Q: What does DFT (PBE) give for tetragonal CoFeMn (I4mm) (under uniaxial strain of +1% in the [100] direction)?
A: The density of states within about 0.2 eV of the Fermi level is 1.152 states/eV per atom, the mean Fermi velocity is 2.779 10⁵ m/s, the spin polarisation near the Fermi level is 37.03 % and the largest spin moment on one atom is 2.370 μB.

Task: estimate the HSE06 hybrid DFT result for orthorhombic Al2InAs2Sb (Imm2) (under uniaxial strain of -3% in the [001] direction).
Answer: calculated smallest direct gap 1.177 eV

Task: estimate the r2SCAN meta-GGA result for orthorhombic cobalt monoboride (Pnma) (at 2.5 gigapascals).
Answer: melting point 1906 K
When CoB (Pnma) at ambient pressure is measured, the melting point is 1733 K.

Task: estimate the r2SCAN meta-GGA result for monoclinic hafnium titanate (Cm) (+1% (010) biaxial strain).
Answer: volume 13.4 Å³/atom

Task: estimate the DFT (PBEsol) result for Ga2PAs (Cm) (+1.6% uniaxial strain along [001], other dimensions held).
Answer: electron effective mass 0.13 m_e

Task: estimate the MACE-MPA-0 (machine-learned potential) result for hexagonal AlTa8TiC6 (P-6m2) (+1.2% (0001) biaxial strain).
Answer: volume 13.0 Å³/atom

Q: What does r2SCAN+rVV10 give for orthorhombic Al2KRbH8 (Cmmm)?
A: The electron effective mass is 0.41 m_e.

Q: What does DFT (PBE) give for rhombohedral MoTi2ZrN4 (R3m)?
A: The volume is 10.4 Å³/atom.

Task: estimate the MACE-MPA-0 (machine-learned potential) result for B3N2P (Imm2) (+3% shear strain between [001] and [100]).
Answer: energy relative to the unstrained cell 3.105 meV/atom and shear stress 4.128 GPa

Q: What does DFT-LDA give for rhombohedral SnZn2GeO6 (R3)?
A: The electron effective mass is 0.20 m_e.

Q: What does DFT (PBEsol) give for orthorhombic NiPdGeSi (Pmn21) (-0.8% (001) biaxial strain)?
A: The lattice constant a is 3.419 Å, the lattice constant b is 5.413 Å, the lattice constant c is 5.965 Å, the density is 7.999 g/cm³, the mean distance to the nearest neighbour is 2.359 Å and the shortest distance from Ge to its first shell of neighbours is 2.397 Å.

Task: estimate the DFT (PBE) result for monoclinic MnRu3O8 (C2/m) (-1.5% (001) biaxial strain).
Answer: volume 10.3 Å³/atom

Q: What does DFT (PBEsol) give for a 2D slab of ReMoSe4 (fixed MoReS4 cell)?
A: The work function is 4.22 eV.

Task: estimate the r2SCAN meta-GGA result for rhombohedral NbTaK6Se8 (R3).
Answer: electron effective mass 1.17 m_e

Q: What does DFT (PBEsol) give for monoclinic TiSi2O6 (C2)?
A: The mean distance from the Ti site to its 4 nearest neighbours is 1.801 Å.

Q: What does DFT (PBEsol) give for orthorhombic TaTiSi2 (Immm)?
A: The density of states within about 0.2 eV of the Fermi level is 0.479 states/eV per atom and the mean Fermi velocity is 5.528 10⁵ m/s.

Task: estimate the PET-OMat-S (machine-learned potential) result for Au3In2Ag (C2/m).
Answer: formation energy -0.10 eV/atom

Q: What does GLLB-SC give for rutile SnO2 (P42/mnm) (+1.5% biaxial strain in the (110) plane)?
A: The electron effective mass is 0.24 m_e.
In the lab, unstrained SnO2 (P42/mnm) shows an electron mass of 0.3 m_e (density-of-states).

Task: estimate the DFT (PBE) result for hexagonal NiCu2Se3 (P-6m2) (at 1.5 gigapascals) (remark: doubtful).
Answer: magnetic moment 0.10 μB/atom

Task: estimate the DFT (PBE) result for A15 Nb3Si (Pm-3n).
Answer: volume 16.7 Å³/atom
Experiment gives Nb3Si (Pm-3m) a volume of 18.79 Å³/atom (diffraction).

Task: estimate the RPBE result for MoN (P63/mmc) (+1.6% uniaxial strain along [0001]).
Answer: density of states within about 0.2 eV of the Fermi level 0.384 states/eV per atom

Task: estimate the DFT (PBEsol) result for orthorhombic NiPtCoFe (Pmmm).
Answer: density of states within about 0.2 eV of the Fermi level 0.748 states/eV per atom, mean Fermi velocity 3.301 10⁵ m/s, spin polarisation near the Fermi level -50.03 % and largest spin moment on one atom 2.875 μB

Q: What does SCC-DFTB (tight binding) give for R8 Si (R-3) (at 7.5 GPa)?
A: The volume is 17.0 Å³/atom.
Experimentally, Si (Fd-3m) at ambient pressure has a volume of 20.02 Å³/atom (diffraction).

Task: estimate the bond-order (force field) result for orthorhombic ZnCdTe2 (Pmm2) (+0.5% (001) biaxial strain).
Answer: volume 30.7 Å³/atom

Q: What does mBJ give for Zn2GeSiN4 (Pc)?
A: The calculated band gap is 3.73 eV.

Q: What does Stillinger-Weber (force field) give for trigonal HgCdSTe (P3m1)?
A: The shear modulus (Hill average) is 20.67 GPa, the Young's modulus (Hill average) is 54.63 GPa, the elastic constant C11 is 78.80 GPa, the elastic constant C12 is 39.47 GPa, the elastic constant C13 is 34.35 GPa and the elastic constant C33 is 85.62 GPa.

Q: What does DFT (PBE) give for tetragonal Al2LuScO6 (I-42m)?
A: The lowest optical phonon at the zone centre (negative if imaginary) is -250.2 cm⁻¹.

Task: estimate the HSE06 hybrid DFT result for monoclinic arsenious sulfide (C2/m).
Answer: calculated band gap 1.45 eV
In the lab, As2S3 (monoclinic alpha (orpiment), P21/c) shows a band gap of 2.7 eV (optical absorption).

Q: What does PET-OMat-S+D3(BJ) (machine-learned potential) give for CdCl2-type nickelous chloride (R-3m) (at 1.5 gigapascals) (remark: without LO-TO splitting)?
A: The highest zone-center phonon is 270 cm-1.

Task: estimate the DFT (PBE) result for orthorhombic Cd5SSe3Te (Imm2).
Answer: electron effective mass 0.05 m_e

Task: estimate the revPBE+U result for tetragonal Ti4LaSr2NaO12 (P-42m) (-1.6% (001) biaxial strain).
Answer: energy relative to the unstrained cell 5.515 meV/atom and mean in-plane stress, positive in tension -4.603 GPa

Q: What does SevenNet-l3i5 (machine-learned potential) give for hexagonal Ti2Ta4C3N3 (P-62m)?
A: The elastic constant C44 is 108.4 GPa.